DFT results

* β-Sb2Te3 (C2/m), at a pressure of 2 GPa: PBE+D3(BJ) average volume per atom 29 Å^3/atom; vs experimental value: Sb2Te3 (R-3m) at ambient pressure: volume = 31.24 Å³/atom (diffraction)
* KMgAs (P4/nmm), +3% (100) biaxial strain, out-of-plane dimension fixed: PW91 calculated minimum vertical band gap 0.883 eV
* tetragonal PbTiO3 (P4mm), +3% uniaxial strain along [110]: r2SCANh calculated minimum vertical band gap 2.972 eV
* AuCuSn2 (P-3m1), +3.6% uniaxial strain along [0001]: PBE N(E) within ~0.2 eV of E_F 0.334 states/eV per atom, average Fermi velocity 11.42 10⁵ m/s
* Rb3AgO2 (R-3c): SevenNet-0 (machine-learned potential) average volume per atom 26 Å^3/atom; vs experimental value: Rb3AgO2 (P212121): volume = 24.55 Å³/atom (diffraction)
* SiSn (I-4m2), at a pressure of 2 GPa: LAK average volume per atom 21 Å^3/atom
* Tl2CO3 (C2/m), +3% biaxial strain in the (010) plane: PBEsol E_strain 3.170 meV atom⁻¹, mean biaxial stress (tension positive) 1.161 GPa
* Ba2LaNbO6 (C2/m): HSE03 calculated minimum vertical band gap 4.422 eV
* Sn2HfTiO6 (P4/mmm): PBEsol (remark: doubtful) m_e* 0.73 m0
* TiTaTe4 (P-3m1): r2SCAN+rVV10 formation energy -0.6 eV per atom
* SnSe, two-dimensional (2D) nanosheet: PBE calculated E_gap 1.0 eV
* cubic ZrO2, at a pressure of 6 GPa: PBE softest optical mode frequency at q = 0 (negative if unstable) 247.4 cm⁻¹
* SrMgFeH6 (F-43m): r²SCAN m_e* 0.99 m0
* WMo3S6Se2 (P3m1), +3% biaxial strain in the (0001) plane: GFN1-xTB (tight binding) (remark: doubtful: it relaxed to a cell whose proportions differ from the given one's by over 8%) E_strain 17.92 meV atom⁻¹, mean biaxial stress (tension positive) 5.088 GPa
* hexagonal CrTe, +2% (0001) biaxial strain, out-of-plane dimension fixed: PBE (remark: not the ground state) N(E) within ~0.2 eV of E_F 1.252 states/eV per atom, average Fermi velocity 2.940 10⁵ m/s, largest local magnetic moment (spin contribution) 3.450 μ_B, E_strain 6.129 meV atom⁻¹, mean biaxial stress (tension positive) 2.193 GPa; vs experimental value: unstrained CrTe (NiAs type, P63/mmc): ordered moment = 2.45 μB (for Cr)
* Mg6SeTe5 (Cm): PBEsol average volume per atom 32 Å^3/atom